DFT results

Q: What does HSE06+D3 give for Mg(ClO4)2·2H2O [P-1, triclinic]?
A: The calculated E_g (direct) is 8.02 eV, the density is 2.26 g/cm³ and the E_hull (compound itself excluded from the hull) is 75 meV/atom.

Q: What does r2SCAN+U give for TbFeO3 [Pnma]?
A: The cell volume per atom is 11.3 Å^3/atom.
As measured, it has a volume of 11.39 Å³/atom (diffraction).

Task: estimate the r²SCAN result for CsAg2ZrF8 [P-1, triclinic] (remark: the magnetic order is undecided).
Answer: total magnetic moment per atom 0.08 μB per atom

Q: What does r2SCAN+rVV10 give for K2FeF4 [I4/mmm]?
A: The density is 3.19 g/cm³, the E_hull (compound itself excluded from the hull) is 24 meV/atom and the atomization energy per atom is 4.27 eV per atom.

Q: What does r²SCAN give for LiCaPb [P-6m2]?
A: The total magnetic moment per atom is 0.00 μB per atom.

Q: What does rev-vdW-DF2 give for InOH [Pmn21, orthorhombic]?
A: The energy cost of exfoliation per unit area (ΔE_exf) is 26.2 meV Å⁻².

Q: What does r2SCAN+rVV10 give for RbOH·H2O [Cmc21]?
A: The cell volume per atom is 11.4 Å^3/atom.

Q: What does GGA-PBE give for NiMo3Te4 [P-1, triclinic]?
A: The ΔH_f is -0.22 eV per atom.

Q: What does r2SCAN+rVV10 give for PmAgSb2 [P4/nmm]?
A: The cell volume per atom is 25.1 Å^3/atom.

Q: What does r²SCAN give for CsRbSn2 [C2/c]?
A: The cell volume per atom is 46.9 Å^3/atom.

Task: estimate the r²SCAN result for SrBe2(PO4)2 [P-3, trigonal].
Answer: density 3.17 g/cm³, E_hull (compound itself excluded from the hull) 11 meV/atom and atomization energy per atom 5.91 eV per atom
Measurements on SrBe2(PO4)2 (strontiohurlbutite, P21/c) find a density of 3.244 g/cm³ (calculated from X-ray cell, X-ray diffraction).

Task: estimate the HSE06 result for K4HgP2 [R-3m, rhombohedral].
Answer: calculated E_g (direct) 1.66 eV, density 2.75 g/cm³ and E_hull (compound itself excluded from the hull) -79 meV/atom

Task: estimate the r²SCAN result for CsSrTeCl [P4/nmm, tetragonal].
Answer: high-frequency dielectric constant ε_∞ (r2SCAN) 3.76

Q: What does GGA-PBE give for V3Ir5 [Cmmm, orthorhombic]?
A: The total magnetic moment per atom is 0.00 μB per atom.

Task: estimate the r²SCAN result for CsV2O5 [Pmmn, orthorhombic].
Answer: cell volume per atom 16.7 Å^3/atom
In experiments on CsV2O5 (P21/c), the volume is 16.89 Å³/atom (diffraction).

Q: What does r²SCAN give for Cs10Cu9Br6Cl14 [Immm, orthorhombic]?
A: The density is 3.84 g/cm³, the E_hull (compound itself excluded from the hull) is 14 meV/atom, the atomization energy per atom is 3.16 eV per atom and the electronic DOS g(E_F) is 0.24 per eV per atom.

Q: What does r²SCAN give for Ba2TaO3N [Cmc21, orthorhombic]?
A: The density is 7.53 g/cm³, the E_hull (compound itself excluded from the hull) is -62 meV/atom and the atomization energy per atom is 6.37 eV per atom.

Q: What does r2SCAN+U+rVV10 give for CrC2O4·2H2O [I222, orthorhombic]?
A: The cell volume per atom is 11.7 Å^3/atom.

Q: What does HSE06 give for LiI [P63/mmc]?
A: The calculated E_g (direct) is 5.27 eV.
Measurements on LiI (rock salt, Fm-3m) find a band gap of 6.1 eV (mostly low-temperature values).

Q: What does G0W0 from r2SCAN give for avogadrite (KBF4)?
A: The smallest vertical quasi-particle gap at the G₀W₀ level with an r²SCAN reference is 13.81 eV and the energy difference between the lowest direct and fundamental quasiparticle gaps (G₀W₀, r²SCAN starting point) is 0.03 eV.

Task: estimate the r²SCAN result for Na3Cu7S7 [P-6m2, hexagonal].
Answer: cell volume per atom 17.2 Å^3/atom

Task: estimate the r²SCAN result for ScHfFe4 [F-43m, cubic].
Answer: total magnetic moment per atom 1.17 μB per atom

Q: What does r²SCAN give for K4CrAgAs2 [Imm2]?
A: The max. atomic moment is 3.69 μB, the volume magnetization μ_0M is 0.00 T and the energetic preference for ferromagnetism over the lowest-lying alternative ordering is -157 meV per magnetic atom.

Q: What does HSE06+D3 give for CdI2-type MgI2?
A: The calculated bandgap energy is 4.41 eV.

Q: What does r²SCAN give for NaBiNi2O6 [P312]?
A: The total magnetic moment per atom is 0.00 μB per atom.

Q: What does PET-OMat corrected by r2SCAN, by classical dynamics at 300 K give for rocksalt PrN?
A: The linear thermal expansion coefficient at 300 K from molecular dynamics with a DFT-corrected potential is 10.3 ppm/K.

Q: What does G0W0 from r2SCAN give for LiAuF6 [R-3, rhombohedral] (start: r²SCAN)?
A: The smallest vertical quasi-particle gap at the G₀W₀ level with an r²SCAN reference is 6.01 eV and the energy difference between the lowest direct and fundamental quasiparticle gaps (G₀W₀, r²SCAN starting point) is 0.02 eV.

Q: What does GGA-PBE give for Na2Ga2Sb2O7 [P-3]?
A: The calculated E_g (direct) is 3.22 eV.

Q: What does r²SCAN give for Sc2RuAu [Fm-3m, cubic]?
A: The total magnetic moment per atom is 0.00 μB per atom.

Task: estimate the r²SCAN result for GdMn2PN [Cmcm, orthorhombic].
Answer: total magnetic moment per atom 0.00 μB per atom

Q: What does HSE06 give for BaSrHg2O4 [R-3m]?
A: The calculated E_g (direct) is 4.06 eV, the density is 6.48 g/cm³ and the E_hull (compound itself excluded from the hull) is 13 meV/atom.

Task: estimate the r2SCAN+rVV10 result for Mn(OH)Br [C2/m, monoclinic].
Answer: cell volume per atom 15.3 Å^3/atom